{"formula": "trigonal Cd2SeTe", "sg": "P3m1", "xc": "DFT (PBE)", "remark": "without LO-TO splitting", "highest phonon wavenumber at q = 0 (without LO–TO splitting) [cm-1]": 163}
{"formula": "orthorhombic PbBr2 (lead bromide)", "sg": "Cmce", "case": "+1% equibiaxial strain in (001)", "xc": "r2SCAN+rVV10", "remark": "without LO-TO splitting", "highest phonon wavenumber at q = 0 (without LO–TO splitting) [cm-1]": 144}
{"formula": "L12 Ni3Si", "xc": "DFT (PBEsol)", "remark": "without LO-TO splitting", "highest phonon wavenumber at q = 0 (without LO–TO splitting) [cm-1]": 337}
{"formula": "zinc-blende AlP", "sg": "F-43m", "case": "+2.25% biaxial strain in the (001) plane, other dimensions held", "xc": "r2SCAN meta-GGA", "remark": "without LO-TO splitting", "highest phonon wavenumber at q = 0 (without LO–TO splitting) [cm-1]": 416, "experiment": "unstrained AlP (F-43m): zone-centre TO phonon = 54.6 meV (300 K)"}
{"formula": "HgSnS2", "sg": "P4/mmm", "xc": "PW91", "remark": "without LO-TO splitting", "highest phonon wavenumber at q = 0 (without LO–TO splitting) [cm-1]": 195}
{"formula": "CaF2-type NiSi2", "xc": "DFT-LDA", "remark": "without LO-TO splitting", "highest phonon wavenumber at q = 0 (without LO–TO splitting) [cm-1]": 336}
{"formula": "Cd2SeS", "sg": "P-4m2", "case": "-0.75% biaxial strain in the (001) plane", "xc": "SevenNet-0 (machine-learned potential)", "remark": "without LO-TO splitting", "highest phonon wavenumber at q = 0 (without LO–TO splitting) [cm-1]": 233}
{"formula": "AlN (aluminum nitride)", "case": "uniaxial [0001] strain of -1.6%", "xc": "PBEsol+D3", "remark": "without LO-TO splitting", "highest phonon wavenumber at q = 0 (without LO–TO splitting) [cm-1]": 742, "experiment": "AlN (F-43m): highest zone-centre phonon = 646 cm⁻¹ (film, infrared spectroscopic ellipsometry)"}
{"formula": "tetragonal TiWTe8 (titanium tungsten telluride)", "sg": "P422", "xc": "DFT (PBEsol)", "remark": "without LO-TO splitting", "highest phonon wavenumber at q = 0 (without LO–TO splitting) [cm-1]": 242}
{"formula": "NbMo2CN2", "sg": "P-6m2", "xc": "PET-OMAD-S (machine-learned potential)", "remark": "without LO-TO splitting", "highest phonon wavenumber at q = 0 (without LO–TO splitting) [cm-1]": 662}
{"formula": "orthorhombic InGaSe2 (indium gallium selenide)", "sg": "I222", "xc": "PET-MAD-S 1.6 (machine-learned potential)", "remark": "without LO-TO splitting", "highest phonon wavenumber at q = 0 (without LO–TO splitting) [cm-1]": 255}
{"formula": "In3PAsSb", "sg": "Imm2", "xc": "PET-OMat-S (machine-learned potential)", "remark": "without LO-TO splitting", "highest phonon wavenumber at q = 0 (without LO–TO splitting) [cm-1]": 269}